Task: estimate the hybrid DFT (HSE06) result for RbCsTe2 in P4/mmm.
Answer: calculated energy band gap 0.68 eV

Task: estimate the hybrid DFT (HSE06) result for Na3Lu2Nb3O12 in Ia-3d.
Answer: net magnetization 0.00 μ_B/atom

Q: What does an optimally tuned hybrid (PBE-based) give for KBaMgF5 in P4/nmm?
A: The optimally tuned αSR is 40.5 % and the ⟨r²⟩ − ⟨r⟩² of the Wannier function used for tuning is 0.96 Å².

Task: estimate the DFT (r2SCAN) result for lithium fluoroborate in P31.
Answer: volumetric mass density 1.74 g/cm3, energy above the convex hull of competing phases 8 meV/atom and cohesive energy per atom 5.04 eV per atom
Experimentally, LiBF4 (orthorhombic) has a density of 1.967 g/cm³.

Task: estimate the r2SCAN+rVV10 result for NiKTe in P4/nmm (remark: the magnetic order is undecided).
Answer: net magnetization 0.33 μ_B/atom

Task: estimate the r2SCAN+rVV10 result for rock-salt europium(II) telluride.
Answer: cell volume per atom 34.4 Å³/atom
When it is measured, the volume is 35.68 Å³/atom (diffraction).

Task: estimate the DFT (r2SCAN) result for CuLi3O3 in P42/mnm.
Answer: enthalpy of formation -1.63 eV per atom

Task: estimate the DFT (r2SCAN) result for Ni2Pb2F15 in P1.
Answer: cell volume per atom 13.1 Å³/atom

Task: estimate the DFT-PBE result for Al15V3Ta2 in I4/mmm.
Answer: cell volume per atom 15.2 Å³/atom

Task: estimate the DFT (r2SCAN) result for sodium chromium oxide in Fd-3m.
Answer: cell volume per atom 9.9 Å³/atom

Task: estimate the DFT (r2SCAN) result for Li4Ge in P213.
Answer: volumetric mass density 2.06 g/cm3, energy above the convex hull of competing phases 3 meV/atom and cohesive energy per atom 2.37 eV per atom

Task: estimate the DFT (r2SCAN) result for AcMn7O12 in Im-3.
Answer: calculated energy band gap 0.00 eV

Task: estimate the DFT (r2SCAN) result for Ti3ScS6 in P1.
Answer: enthalpy of formation -1.75 eV per atom

Q: What does r2SCAN+U give for KMn2O4 in P21?
A: The cell volume per atom is 17.7 Å³/atom.

Task: estimate the DFT (r2SCAN) result for Fe2MnN in C2221.
Answer: cell volume per atom 10.9 Å³/atom

Task: estimate the r2SCAN+rVV10 result for demicheleite-(Cl) (bismuth sulfide chloride) in Pnma.
Answer: enthalpy of formation -0.83 eV per atom
Measurements on it find a formation enthalpy of -0.717 eV per atom (give or take 0.023, at 298 K, from decomposition pressures).

Task: estimate the HSEsol result for LaGeCl7 in P-3.
Answer: cell volume per atom 42.0 Å³/atom

Q: What does DFT-PBEsol give for Cu2Sb-type manganese aluminum germanide in P4/nmm?
A: The enthalpy of formation is -0.20 eV per atom.

Task: estimate the DFT (r2SCAN) result for Mn3NiC in Pm-3m.
Answer: cell volume per atom 11.8 Å³/atom

Q: What does DFT (r2SCAN) give for PdNa2H6 in P42/mnm?
A: The enthalpy of formation is -0.14 eV per atom.

Task: estimate the DFT (r2SCAN) result for MoFeRa2O6 in P63mc.
Answer: cell volume per atom 14.3 Å³/atom

Q: What does DFT (r2SCAN) give for Al8Mn4Gd in I4/mmm?
A: The volumetric mass density is 4.82 g/cm3, the energy above the convex hull of competing phases is -2 meV/atom, the cohesive energy per atom is 3.87 eV per atom and the electronic DOS g(EF) is 0.46 per eV per atom.

Q: What does r2SCAN+rVV10 give for 1T-titanium(IV) sulfide?
A: The volumetric mass density is 3.22 g/cm3, the energy above the convex hull of competing phases is -27 meV/atom and the cohesive energy per atom is 5.20 eV per atom.
Experiment gives it a density of 3.22 g/cm³ (293 K) and a cohesive energy of 326.2 kcal/mol (CdI2 type).

Q: What does DFT (r2SCAN) give for CrMnTlSe3 in Cmcm?
A: The enthalpy of formation is -0.74 eV per atom.